We ran r2SCAN meta-GGA on Al2InBNP3 (space group Cm, no. 8) (remark: doubtful: the gap is so narrow that the bands may be inverted) and found that its directionally averaged hole effective mass (harmonic mean) is 0.224 m_0.

We ran r2SCAN-L on ZrTiMo (space group I4mm, no. 107) and found that its volume per atom is 18.5 A^3/atom.

When ordered IrBiSe0.25S0.75 (space group R3, no. 146) is calculated with DFT (PBEsol), the bulk modulus is 143 GPa.

When scheelite-type scandium orthovanadate (space group I4_1/a, no. 88) (-0.75% (001) biaxial strain) is calculated with SG4, the volume per atom is 10.3 A^3/atom. When unstrained ScVO4 (I41/amd) is measured, the volume is 11.79 Å³/atom (296 K, diffraction).

When Ca2Rh3Zn (space group R-3m, no. 166) is calculated with PET-OMat-S (machine-learned potential), the VRH shear modulus G is 40.77 GPa, the Young's modulus (Voigt–Reuss–Hill average) is 107.9 GPa, the second-order elastic constant C11 is 172.0 GPa, the second-order elastic constant C12 is 84.30 GPa, the second-order elastic constant C13 is 57.81 GPa and the second-order elastic constant C33 is 174.7 GPa.

When SrCu2O2 (space group I41/amd) (+1% uniaxial strain along [001]) is calculated with DFT (PBEsol), the lowest ω_opt(Γ) (< 0 if imaginary) is 51.38 cm⁻¹, the mean high-frequency relative permittivity is 6.261, the orientationally averaged refractive index in the long-wavelength limit is 2.502 and the signed birefringence (n_ε − n_ω) is -0.102.

When V3Fe (space group Pm-3n, no. 223) is calculated with HSE06 hybrid DFT (remark: without LO-TO splitting), the top zone-centre optical mode is 372 cm⁻¹.

We ran r2SCAN meta-GGA on Ta4N3 (space group I4/mmm) (+0.8% uniaxial strain along [001]) and found that its near-Fermi-level density of states (DOS, window half-width ≈ 0.2 eV) is 0.271 states/eV per atom, its strain energy per atom is 1.308 meV atom⁻¹ and its uniaxial stress (+ tensile, − compressive) is 4.308 GPa.

We ran r2SCAN+D3(BJ) on BSF (space group R3m, no. 160) and found that its lowest ω_opt(Γ) (< 0 if imaginary) is 250.3 cm⁻¹, its c-axis κ_lat at 300 K is 2.586 W m⁻¹ K⁻¹ and its mean κ_lat of the monoisotopic crystal at T = 300 K is 24.48 W m⁻¹ K⁻¹.

We ran r2SCAN meta-GGA on RhAl3 (space group C2/c, no. 15) and found that its mean bond length between the Rh site and its 12 nearest neighbours is 2.719 Å.

We ran vdW-DF3-opt1 on Rh3Sn (space group Pm-3m, no. 221) and found that its volume per atom is 15.1 A^3/atom.

When KNa2Au3Sb2 (space group R-3m) is calculated with DFT (PBEsol), the VRH shear modulus G is 15.97 GPa, the Young's modulus (Voigt–Reuss–Hill average) is 40.73 GPa, the second-order elastic constant C11 is 52.56 GPa, the second-order elastic constant C12 is 24.14 GPa, the second-order elastic constant C13 is 18.53 GPa and the second-order elastic constant C33 is 45.96 GPa.